First-principles data

TiCo7 [#187]
functional: DFT-PBEsol
remark: doubtful
lattice parameter a: 4.976 Å
cell parameter along the c axis: 4.016 Å
calculated density: 8.876 g/cm³
mean nearest-neighbour distance: 2.441 Å
minimum first-shell distance around Co: 2.401 Å
longest Co bond length in the first coordination shell: 2.575 Å

MnSnS4 [#10], without spin polarization
functional: r2SCAN+rVV10
lattice parameter a: 5.171 Å
cell length b: 3.473 Å
cell parameter along the c axis: 6.241 Å
calculated density: 4.476 g/cm³
mean nearest-neighbour distance: 2.332 Å

Ga4Al3P2As5 [#44], under 3 GPa pressure
functional: DFT-HSE06
lattice parameter a: 3.924 Å
cell length b: 3.924 Å
cell parameter along the c axis: 38.82 Å
calculated density: 4.426 g/cm³
mean nearest-neighbour distance: 2.394 Å
minimum first-shell distance around P: 2.361 Å

Co3AgAl4 [#123], under 3 GPa pressure
functional: DFT-r2SCAN
lattice parameter a: 2.799 Å
cell parameter along the c axis: 12.53 Å
calculated density: 6.642 g/cm³
mean nearest-neighbour distance: 2.474 Å
minimum first-shell distance around Co: 2.422 Å
longest Co bond length in the first coordination shell: 2.449 Å

Nb2AuC [#194], (11-20) in-plane biaxial strain of +3%
functional: DFT-r2SCAN
lattice parameter a: 3.214 Å
cell parameter along the c axis: 14.24 Å
calculated density: 10.60 g/cm³
mean nearest-neighbour distance: 2.376 Å
minimum first-shell distance around Nb: 2.175 Å
longest Nb bond length in the first coordination shell: 2.224 Å
experiment: unstrained Nb2AuC (P63/mmc): a = 3.175, c = 14.062 Å (powder, X-ray diffraction)

LaIrCu [Imma]
functional: DFT-r2SCAN
lattice parameter a: 5.019 Å
cell length b: 5.678 Å
cell parameter along the c axis: 7.723 Å
calculated density: 11.91 g/cm³
mean nearest-neighbour distance: 2.752 Å

Fe3Ir [#194], (0001) in-plane biaxial strain of +1.5%
functional: DFT-r2SCAN
lattice parameter a: 5.141 Å
cell parameter along the c axis: 3.942 Å
calculated density: 13.24 g/cm³
mean nearest-neighbour distance: 2.445 Å
minimum first-shell distance around Ir: 2.513 Å
longest Ir bond length in the first coordination shell: 2.572 Å

C10H16N2O2 [#2], under 1.5 GPa pressure
functional: r2SCAN+D3(BJ)
lattice parameter a: 5.225 Å
cell length b: 6.625 Å
cell parameter along the c axis: 6.867 Å
calculated density: 1.487 g/cm³
mean nearest-neighbour distance: 1.088 Å
minimum first-shell distance around C: 1.080 Å
experiment: C10H16N2O2 (P-1): a = 5.706, b = 6.76, c = 7.077 Å (single crystal, 150 K, single-crystal X-ray diffraction, on the paper's own axes)

Sr6AgIn [#139], -1.5% [110] uniaxial strain
functional: DFT-r2SCAN
lattice parameter a: 5.770 Å
cell parameter along the c axis: 20.86 Å
calculated density: 3.579 g/cm³
mean nearest-neighbour distance: 3.595 Å
minimum first-shell distance around Ag: 3.446 Å
longest Ag bond length in the first coordination shell: 3.446 Å

Nb2Sn3S10 [#12]
functional: r2SCAN+D3(BJ)
lattice parameter a: 32.48 Å
cell length b: 3.574 Å
cell parameter along the c axis: 5.801 Å
calculated density: 4.253 g/cm³
mean nearest-neighbour distance: 2.467 Å
interaxial angle β in the conventional cell: 90.24 degrees

CsMgF3 [#221], Pm-3m starting model
functional: DFT-HSE06
lattice parameter a: 4.210 Å
calculated density: 4.766 g/cm³
mean nearest-neighbour distance: 2.280 Å
shortest Mg nearest-neighbor distance: 2.105 Å

Mg2Ni2Si3 [#12], under 4 GPa pressure
functional: DFT-r2SCAN
lattice parameter a: 9.059 Å
cell length b: 3.739 Å
cell parameter along the c axis: 6.209 Å
calculated density: 4.415 g/cm³
mean nearest-neighbour distance: 2.355 Å
minimum first-shell distance around Si: 2.279 Å

ScIrCoB2 [#119]
functional: DFT-r2SCAN
lattice parameter a: 3.624 Å
cell parameter along the c axis: 8.560 Å
calculated density: 9.384 g/cm³
mean nearest-neighbour distance: 2.213 Å

thiourea (CH4N2S) [#62], under 1.5 GPa pressure
functional: r2SCAN+D3(BJ)
lattice parameter a: 7.020 Å
cell length b: 8.194 Å
cell parameter along the c axis: 5.295 Å
calculated density: 1.660 g/cm³
mean nearest-neighbour distance: 1.141 Å
minimum first-shell distance around N: 1.013 Å
experiment: CH4N2S (Pnma): a = 7.657, b = 8.588, c = 5.485 Å (diffraction, on the paper's own axes)

LiCaLuF6 [#143]
functional: DFT-r2SCAN
lattice parameter a: 5.709 Å
cell parameter along the c axis: 3.556 Å
calculated density: 5.559 g/cm³
mean nearest-neighbour distance: 2.166 Å
minimum first-shell distance around Li: 2.098 Å
longest Li bond length in the first coordination shell: 2.191 Å

alpha-TiPd, -1% [001] uniaxial strain
functional: DFT-r2SCAN
lattice parameter a: 4.585 Å
cell length b: 2.781 Å
cell parameter along the c axis: 4.826 Å
calculated density: 8.327 g/cm³
mean nearest-neighbour distance: 2.720 Å
minimum first-shell distance around Ti: 2.720 Å
experiment: TiPd (Pmma): a = 4.56 Å (powder, X-ray diffraction, on the paper's own axes)

RuAgCu2 [P2/m], +3.6% biaxial strain in the (001) plane
functional: DFT-r2SCAN
lattice parameter a: 4.872 Å
cell length b: 2.637 Å
cell parameter along the c axis: 4.849 Å
calculated density: 9.801 g/cm³
mean nearest-neighbour distance: 2.637 Å
minimum first-shell distance around Cu: 2.637 Å

Pb2Sn4Se5Te [#156]
functional: DFT-r2SCAN
lattice parameter a: 4.329 Å
cell parameter along the c axis: 21.47 Å
calculated density: 6.730 g/cm³
mean nearest-neighbour distance: 2.981 Å

MgScIr4 [#216], +1% [111] uniaxial strain
functional: DFT-r2SCAN
lattice parameter a: 7.347 Å
calculated density: 14.04 g/cm³
mean nearest-neighbour distance: 2.738 Å
minimum first-shell distance around Ir: 2.584 Å
longest Ir bond length in the first coordination shell: 2.613 Å
average transverse strain: -0.278 %

Sr2Ag2PSb [#187], under 0.5 GPa pressure
functional: DFT-r2SCAN
lattice parameter a: 4.605 Å
cell parameter along the c axis: 8.434 Å
calculated density: 5.829 g/cm³
mean nearest-neighbour distance: 2.882 Å
minimum first-shell distance around P: 2.659 Å
longest P bond length in the first coordination shell: 2.659 Å

TiVCr2N4 [#25], under 3 GPa pressure
functional: DFT-PBEsol
remark: doubtful
lattice parameter a: 2.944 Å
cell length b: 4.093 Å
cell parameter along the c axis: 5.692 Å
calculated density: 6.267 g/cm³
mean nearest-neighbour distance: 2.025 Å
minimum first-shell distance around Cr: 2.004 Å

Cu2B2SSe3 [#1], C2 ordered phase, 50% dissimilar pairs
functional: DFT-HSE06
lattice parameter a: 5.202 Å
cell length b: 5.301 Å
cell parameter along the c axis: 5.951 Å
calculated density: 5.354 g/cm³
mean nearest-neighbour distance: 2.077 Å

InSbTe2 [#12]
functional: DFT-r2SCAN
lattice parameter a: 18.76 Å
cell length b: 4.281 Å
cell parameter along the c axis: 7.541 Å
calculated density: 5.401 g/cm³
mean nearest-neighbour distance: 2.881 Å
interaxial angle β in the conventional cell: 92.88 degrees

SmYCo [#71], (100) in-plane biaxial strain of -1%
functional: DFT-PBEsol
remark: doubtful
lattice parameter a: 3.701 Å
cell length b: 6.756 Å
cell parameter along the c axis: 11.56 Å
calculated density: 6.852 g/cm³
mean nearest-neighbour distance: 2.602 Å
minimum first-shell distance around Y: 2.754 Å

C7H3F2As [#11]
functional: HSE06+D3
lattice parameter a: 3.971 Å
cell length b: 7.629 Å
cell parameter along the c axis: 11.96 Å
calculated density: 1.833 g/cm³
mean nearest-neighbour distance: 1.257 Å
interaxial angle β in the conventional cell: 89.62 degrees

Cu2Ni3Sn2 [#12], under 9 GPa pressure
functional: DFT-r2SCAN
lattice parameter a: 11.03 Å
cell length b: 3.955 Å
cell parameter along the c axis: 4.800 Å
calculated density: 8.758 g/cm³
mean nearest-neighbour distance: 2.396 Å
minimum first-shell distance around Cu: 2.355 Å

WMo2VO8 [#10]
functional: DFT-r2SCAN
lattice parameter a: 4.845 Å
cell length b: 2.732 Å
cell parameter along the c axis: 9.678 Å
calculated density: 7.188 g/cm³
mean nearest-neighbour distance: 1.945 Å
interaxial angle β in the conventional cell: 90.37 degrees

Ti3CoPt2Si3 [#156], (0001) in-plane biaxial strain of -2%
functional: DFT-r2SCAN
lattice parameter a: 3.917 Å
cell parameter along the c axis: 10.82 Å
calculated density: 7.817 g/cm³
mean nearest-neighbour distance: 2.447 Å
minimum first-shell distance around Co: 2.416 Å
longest Co bond length in the first coordination shell: 2.789 Å

As2S3 [P-1], -1% biaxial strain in the (001) plane
functional: HSE06+D3
lattice parameter a: 5.741 Å
cell length b: 8.768 Å
cell parameter along the c axis: 10.71 Å
calculated density: 3.233 g/cm³
mean nearest-neighbour distance: 2.249 Å
minimum first-shell distance around As: 2.242 Å
experiment: As2S3 (P-1): a = 5.758, b = 8.717, c = 10.268 Å (single crystal, single-crystal X-ray diffraction, on the paper's own axes); unstrained As2S3 (orpiment, P21/c): density = 3.48 g/cm³ (specific gravity)

C8O4Se2 [#58]
functional: r2SCAN+D3(BJ)
lattice parameter a: 4.035 Å
cell length b: 8.895 Å
cell parameter along the c axis: 11.56 Å
calculated density: 2.545 g/cm³
mean nearest-neighbour distance: 1.347 Å
experiment: a = 4.155, b = 8.943, c = 11.601 Å (crystal structure determination, on the paper's own axes)

Nb2MnIn [#123], (001) in-plane biaxial strain of -1%
functional: DFT-r2SCAN
lattice parameter a: 2.925 Å
cell parameter along the c axis: 7.842 Å
calculated density: 8.797 g/cm³
mean nearest-neighbour distance: 2.681 Å
minimum first-shell distance around In: 2.925 Å
longest In bond length in the first coordination shell: 3.129 Å

CuPt2NiAl4 [Cmmm]
functional: DFT-r2SCAN
lattice parameter a: 6.062 Å
cell length b: 11.74 Å
cell parameter along the c axis: 3.007 Å
calculated density: 9.629 g/cm³
mean nearest-neighbour distance: 2.552 Å